{"formula": "Ba2Ru2AsPF2", "sg": "Imma", "case": "+3% shear deformation between [100] and [001]", "xc": "DFT-r2SCAN", "calculated E_gap [eV]": 0.00}
{"formula": "BaTi2AlO6", "sg": "Cm", "xc": "PBEsol+DMFT", "calculated E_gap [eV]": 1.01}
{"formula": "LuHO2", "sg": "P21/m", "case": "using the DyHO2 cell parameters", "xc": "HSEsol", "calculated E_gap [eV]": 5.25}
{"formula": "ScGeBiTe4", "case": "sheet", "xc": "evGW0@r2SCAN", "calculated E_gap [eV]": 1.54}
{"formula": "ordered Ca2Sn0.5Ge0.5S3", "sg": "C2/m", "xc": "DFT-HSE06", "calculated E_gap [eV]": 2.00}
{"formula": "C4H5BrClN3", "sg": "P-1", "case": "at p = 1 GPa", "xc": "r2SCAN+rVV10", "calculated E_gap [eV]": 2.47}
{"formula": "C12H24MnN6O2S4", "sg": "P21/c", "case": "at p = 4 GPa", "xc": "HSE06+D3(BJ)", "calculated E_gap [eV]": 3.95}
{"formula": "HfZrO4", "sg": "Cmmm", "xc": "DFT-HSE06", "calculated E_gap [eV]": 5.34}
{"formula": "MnFeCo6", "sg": "I4/mmm", "xc": "PBEsol+DMFT", "calculated E_gap [eV]": 0.00}
{"formula": "MnCN2", "sg": "P63/mmc", "xc": "PBEsol+SOC", "remark": "not the ground state", "calculated E_gap [eV]": 0.00, "measured": "MnCN2 (R-3m): band gap = 3.4 eV (powder, 295 K, N K-edge X-ray emission and absorption)"}
{"formula": "Ba6SnO8", "sg": "Fm-3m", "xc": "EV93", "calculated E_gap [eV]": 1.94}
{"formula": "CsNa2As", "sg": "Fm-3m", "xc": "QSGW", "calculated E_gap [eV]": 2.12}